compound, space group, case, theory, result, experiment
hexagonal As3 S3 Se1 Si3 W2, #174, -, r²SCAN+rVV10, net spin moment 0.00 Bohr magnetons per atom, -
tetragonal aluminum telluride (Al2Te5), #87, "temperature: 300, bands: hse06, carriers: electrons, doping: 19", "AMSET without the carriers' screening of phonons (r²SCAN's bands fitted to HSE06's, with spin-orbit coupling)", "thermoelectric power from AMSET for 10¹⁹ electrons/cm³ at 300 K -220 μV K⁻¹; (S²σ)_max (n-type, T = 300 K, AMSET) 5.1 μW/(cm K²); AMSET-calculated best-axis power factor (PF) at 300 K, maximized over electron concentration 5.2 μW/(cm K²); ratio of the maximum n-type power factor along the best axis to the worst-axis power factor at the same carrier concentration (AMSET, 300 K) 1.1; maximum n-type thermoelectric figure of merit at 300 K for an assumed κL 0.12", -
hexagonal rhenium boride (ReB3), #194, -, "r²SCAN, with independent particles", k_film(193 nm) 2.11; 193 nm refractive index (RI) of the film 2.37, -
HgZn2Te3, Cc, -, HSE06 hybrid DFT, mean atomic volume 30.9 Å^3/atom, -
rhombohedral potassium yttrium hafnium nitride (KYHf2N4), #166, "temperature: 300, mass of: K, mass: 85.5", "Boltzmann equation in PET-MAD, on a structure that the potential relaxed and DFT didn't, with K's mass set to 85.5", "wave-like tunneling fraction of κL at 300 K from the Boltzmann transport equation with a machine learning potential and one element's atomic mass altered 2.30 %; relative contribution of four-phonon processes to the scattering of heat-carrying modes at 300 K, from the Boltzmann transport equation with a machine-learned potential and one element's atomic mass modified 9.7 %; phonon MFP at 50% κL accumulation at 300 K from the MLIP-based BTE with the atomic mass of one element modified 19.0 nm; phonon BTE thermal conductivity in the a direction at 300 K from an ML potential with a modified mass for one atomic species 11.84 W/(m K); MLIP-based phonon thermal conductivity in the b direction at 300 K from Boltzmann transport theory with one element's mass artificially altered 11.84 W/(m K); lattice thermal conductivity along the c axis at 300 K (BTE, machine-learning potential) with the atomic mass of one element changed 3.37 W/(m K)", -
orthorhombic As2 Mg1 Se2 Te2, #62, -, vdW-DF-cx, enthalpy of formation -0.32 eV/atom, -
monoclinic strontium yttrium oxide (Sr3YO4), #12, -, r²SCAN+rVV10, bulk modulus B0 111 GPa, -
monoclinic lead tin tantalum oxide (Pb2SnTa4O13), #8, -, DFT (PBEsol), calculated lowest direct bandgap 2.64 eV, -
Mn2FeAl, Imm2, -, r2SCAN meta-GGA, calculated density 6.18 g/cm³; energy above the lowest-energy combination of other phases 25 meV atom⁻¹; crystal binding energy relative to isolated atoms 3.84 eV/atom; density of states at the Fermi level 0.42 per eV per atom, -
triclinic samarium zirconium oxide (Sm2Zr3O9), #2, -, r2SCAN meta-GGA, enthalpy of formation -3.76 eV/atom, -
orthorhombic bismuth hafnium titanium oxide (Bi2HfTiO7), #74, -, r2SCAN meta-GGA, calculated Kane parameter Ep for the transition across the lowest direct bandgap 0.12 eV, -
trigonal Cl1 Ga1 Hf3 In1 N3 Se1, #147, "wavelength: 633, thickness: 10", "r²SCAN+rVV10, for the best-conducting or the mean polarisation", lowest plasmon energy (best-conducting or mean polarization) 2.64 eV, -
monoclinic As1 Ru1 Se1, #7, -, r²SCAN+rVV10, mean atomic volume 17.6 Å^3/atom, -
orthorhombic scandium hafnium tantalum oxide (ScHf2TaO8), #71, -, PBE0, mean atomic volume 12.2 Å^3/atom, -
monoclinic uranium iron carbide (U2Fe2C3), #12, -, r2SCAN meta-GGA, "volume-normalized absorption cross-section of a small spherical particle in water, averaged over λ = 400–700 nm 14.7 μm² per μm³", -
Mg2FeH6, Fm-3m, -, r2SCAN meta-GGA, bulk modulus B0 87 GPa, "bulk modulus 75.4 GPa (powder, high-pressure synchrotron X-ray diffraction)"
orthorhombic La1 O4 Si1 Tl1, #19, -, r2SCAN meta-GGA, calculated density 7.13 g/cm³; energy above the lowest-energy combination of other phases 17 meV atom⁻¹; crystal binding energy relative to isolated atoms 6.03 eV/atom, -
tetragonal F3 Li3 Mg1 Ni1 O2, #129, -, r2SCAN meta-GGA, shear modulus G 79 GPa; Young modulus 193 GPa, -
monoclinic Hf-Ir-Al compound Hf2IrAl3(10-1) surface, #11, -, r2SCAN meta-GGA, E_vac − EF 3.95 eV, -
hexagonal Al2 As3 Ga1 Si2, #186, -, r²SCAN+rVV10, shear modulus G 50 GPa; Young modulus 124 GPa, -
rhombohedral lithium tin telluride (Li2Sn2Te3), #166, -, r²SCANh, mean atomic volume 28.6 Å^3/atom, -
AgCuZnGaSe4, I-4, -, r²SCAN+rVV10, shear modulus G 18 GPa; Young modulus 50 GPa, -
tetragonal As16 Si9 Te4 Zn10, #82, -, r²SCANh, net spin moment 0.00 Bohr magnetons per atom, -
orthorhombic Ag4 Ba4 K2 Li2 Po3 Te9, #25, "wavelength: 633, thickness: 10", "PBEsol, from the optical spectrum", plasma frequency of the Drude term 4.38 eV, -